Compound & Symmetry & System & measured & Theory & Remark & Result \\
\hline
Ti3Fe2Pd & P4/mmm & - & - & DFT-LDA & doubtful: it includes the strain energy of another functional's geometry & energy of formation -0.52 eV/atom \\
AgCu8 & C2/m & - & - & GFN1-xTB (tight binding) & - & energy relative to the P-31m structure 1.21 meV/atom \\
alpha-PbO2-type GeO2 & - & -1% biaxial strain in the (010) plane & unstrained GeO2 (P42/mnm): volume = 9.26 Å³/atom (diffraction) & DFT-LDA & - & volume 9.1 Å³/atom \\
In3GaAs4 & I4/mmm & - & - & GGA-PBEsol & - & density of states within about 0.2 eV of the Fermi level 0.544 states/eV per atom \\
Lu2S3 & Pnma & - & - & r2SCAN meta-GGA & - & longest distance from S to its first shell of neighbours 2.806 Å \\
AgInSe2 & P4_2/m & +0.5% uniaxial strain along [100] & - & vdW-DF2 & - & hole mass (harmonic mean over directions) 1.323 m_e \\
FeCo2PdNi4 & P-4m2 & - & - & PBEsol+DMFT & - & largest lasting moment of a d shell in the paramagnet 2.299 μB; largest instantaneous moment of a d shell 2.623 μB \\
CrPd8 & I4/mmm & spins alternating (101) planes & - & rVV10 & doubtful: it includes the strain energy of another functional's geometry & energy relative to the ferromagnetic start -44.14 meV per Cr atom \\
Cu2NiSnO4 & P2/m & spins up-up-down-down & - & HSE06 hybrid DFT & - & net moment 0.00 μB/atom \\
Ba3LaAg4 & P4/mmm & - & - & GGA-PBEsol & - & density of states within about 0.2 eV of the Fermi level 0.935 states/eV per atom \\
Sr3Sb2P & P-62m & +3.6% shear strain between [1-100] and [11-20] & - & GGA-PBEsol & - & energy relative to the unstrained cell 2.242 meV/atom; shear stress 0.614 GPa \\
SiTe3 & P4/mmm & - & - & HSE06 hybrid DFT & - & theoretical band gap 0.00 eV \\
Cs2TlCl5 & I4mm & -1.5% uniaxial strain along [110] & - & HLE16 & - & hole mass (harmonic mean over directions) 3.593 m_e \\
K2CaPbI6 & Fm-3m & - & - & DFT-LDA & doubtful & hole mass (harmonic mean over directions) 1.055 m_e \\
rutile TaO2 & P42/mnm & - & TaO2 (I41/a): volume = 11.31 Å³/atom (diffraction) & r2SCAN meta-GGA & - & volume 11.8 Å³/atom \\
Y3Ru2In & P4/mmm & - & - & r2SCAN meta-GGA & - & energy of formation -0.47 eV/atom \\